Simulation summary

ScB3N4 [Cm] was studied in PBEsol, where its cell volume per atom equals 8.5 Å³/atom. C₁₀H₄Cl₂N₄S₄ [#14] was studied in HSE06+D3, where its cell volume per atom equals 14.7 Å³/atom. Experimentally, it has a volume of 14.43 Å³/atom (293 K, diffraction).